Compound & Space group & Case & Functional & Result & observed \\
\hline
B2 CsAu & - & - & r2SCAN+D3 & theoretical energy gap 1.3 eV & optical gap = 2.5 eV (strong excitonic absorption threshold, weaker absorption at lower energies, optical absorption) \\
rutile-type IrO2 & - & - & PBE0 & unit-cell edge length a 4.470 angstrom; unit-cell edge length c 3.138 angstrom & a = 4.499, c = 3.146 Å (rutile) \\
tungsten chloride (WCl4) & C2/m & - & r2SCANh & formation energy -1.0 eV/atom & formation enthalpy = -443 kJ/mol (298 K) \\
vysotskite (PdS) & P42/m & - & LAK & volume 19 Å³ per atom & volume = 17.07 Å³/atom (diffraction) \\
ferroelectric LiNbO3 & R3c & - & optB88-vdW & volume 11 Å³ per atom & volume = 10.62 Å³/atom (293 K, diffraction) \\
body-centered cubic Ta & - & - & OFR2 & unit-cell edge length a 3.285 angstrom & a = 3.303 Å (body-centered cubic, 293 K) \\
Na2In2GeS6 & Cc & - & vdW-DF2 & volume 27 Å³ per atom & volume = 25.07 Å³/atom (293 K, diffraction) \\
alpha-GeSe & - & geometry: r2SCAN-rVV10 & G0W0 from PBE & theoretical E_g^dir 1.41 eV & smallest direct gap = 1.15 eV (single crystal, room-temperature absorption) \\
sodium magnesium fluoride (NaMgF3) & Pnma & - & r2SCANh & unit-cell edge length a 5.468 angstrom; unit cell dimension b 7.603 angstrom; unit-cell edge length c 5.306 angstrom & a = 5.49, b = 7.668, c = 5.362 Å (diffraction, on the paper's own axes) \\
sperrylite (PtAs2) & - & - & MS2 & formation energy -0.6 eV/atom & formation enthalpy = -0.6071 eV/atom (powder, 298 K, torsion effusion decomposition pressures) \\
tausonite (SrTiO3) & - & - & optB86b-vdW & formation energy -3.4 eV/atom & formation enthalpy = -1672.4 kJ/mol (298 K) \\
gallium tin sulfide (Ga2Sn2S5) & Pna2_1 & - & OFR2 & unit-cell edge length a 12.373 angstrom; unit cell dimension b 6.235 angstrom; unit-cell edge length c 10.845 angstrom & a = 12.41, b = 6.22, c = 10.88 Å (diffraction, on the paper's own axes) \\